Simulation summary

Compound, Space group, System, Functional, Remark, Result, measured
Sc5InN6, C2/m, -, PET-MAD-S 1.6 (machine-learned potential), without LO-TO splitting, ω_max(Γ) 628 cm^-1, -
Cd6Te3S2Se, Cm, -, PBEsol, -, crystallographic density D_x 5.573 g/cm³; average nearest-neighbor distance ⟨d_NN⟩ 2.622 angstrom; a-axis length 16.25 angstrom; b 4.389 angstrom; c 10.41 angstrom; β angle of the conventional unit cell 105.5 °, -
Ge3Si3N8, P-6, "neutral Si-on-Ge antisite, 28-atom cell, from the pure elements", PBEsol, -, formation enthalpy -2.45 eV, -
ordered Zr0.5Ti0.5Se2, P2/m, "isolated sheet, layer number N = 1", PBE+D3(BJ), -, cleavage energy E_cl 0.51 J/m², -
Mg2HgZnS4, Pm, -, PBEsol, -, a-axis length 6.868 angstrom; b 3.981 angstrom; c 6.941 angstrom; crystallographic density D_x 4.117 g/cm³; average nearest-neighbor distance ⟨d_NN⟩ 2.394 angstrom; average distance from Hg to its 4 nearest neighbors 2.532 angstrom, -
In2GaSbAs2, P3m1, "point defect As_{Ga}⁰, 24 atoms per supercell, pure elements as reference", PBEsol+D3(BJ), doubtful: it includes the strain energy of another functional's geometry, formation enthalpy 1.23 eV, -
Y2GaInN4, R-3m, "(11-20)-oriented surface, slab thickness = 6.7 Å", r2SCAN, -, surface energy 1.62 J/m², -
alpha-trisilicon tetranitride, -, "point defect O_{N} (site 2 of 4), site fraction 1/16", B3LYP, -, computed largest energy gap near the Fermi level 5.325 eV; computed gap between the highest occupied and lowest unoccupied levels 0.000 eV, "undoped Si3N4 (P31c): optical gap = 5.6 eV (powder, diffuse reflectance edge)"